Computed values

formula  symmetry  case  experiment  method  result
tetragonal ordered Cd0.8Zn0.2S  I-4  -  -  NEVPT2  position of the ⁴A_2(⁴F) → ⁴T_1(⁴F) band of Co²⁺ 0.733 eV; E(⁴T_1(P)) of Co²⁺ 2.29 eV
Gd3InO6  Ia-3  (111) surface  -  DFT-r2SCAN  surface formation energy 0.92 J m⁻²
cubic ordered GaAs0.875P0.125  F-43m  neutral point defect Va(Ga)  -  DFT-r2SCAN  change in total supercell magnetisation on introducing a vacancy 0.00 μB
PbGe2As3  C2/m  -  -  optB86b-vdW  crystallographic density D_x 6.38 g/cm³; energy relative to the most stable decomposition products 114 meV per atom; DOS at the Fermi level 0.16 per eV per atom
monoclinic Ga32CdBa7O56  C2  -  -  DFT-r2SCAN  crystallographic density D_x 4.92 g/cm³; energy relative to the most stable decomposition products 32 meV per atom; E_coh per atom 5.00 eV atom⁻¹
rhombohedral PaCuF6  R-3  -  -  r2SCAN+rVV10  shear modulus of elasticity 10 GPa; Young modulus 27 GPa
delafossite CuRhO2  R-3m  -  optical gap 1.9 eV (roughly, at an unstated temperature, by diffuse reflectance, on a powder)  DD-r2SCANH with spin-orbit coupling  calculated bandgap 1.89 eV
monoclinic TlHP2O7  P21/c  -  -  DFT-HSE06  calculated direct gap E_g^dir 4.31 eV; calculated electronic band gap E_g with SOC included 4.26 eV
rhombohedral GaFeBi2O6  R3  -  -  r2SCAN+U  V/N 12.4 Å³/atom
PbBiO2Cl  Cmcm  -  -  DFT-r2SCAN  total magnetic moment per atom 0.00 μB per atom
monoclinic MoTaCa2O6  P21/m  -  -  r2SCAN+U  shear modulus of elasticity 87 GPa; Young modulus 223 GPa
Ca3PbS4  Pm-3m  -  -  r2SCAN+rVV10  total magnetic moment per atom 0.00 μB per atom
monoclinic Al4Au3Zr2  P21/c  spin-paired calculation  -  DFT-r2SCAN  crystallographic density D_x 9.29 g/cm³; E_coh per atom 4.61 eV atom⁻¹; DOS at the Fermi level 0.302 per eV per atom
rhombohedral InZnPS  R3m  -  -  HSE06+D3  V/N 22.2 Å³/atom
tetragonal Ga2MgSiN4  I-42m  -  -  DD-r2SCANH with spin-orbit coupling  calculated bandgap 4.91 eV
corundum-type Nb2Mg4O9  -  -  -  DFT-r2SCAN  calculated direct gap E_g^dir 4.16 eV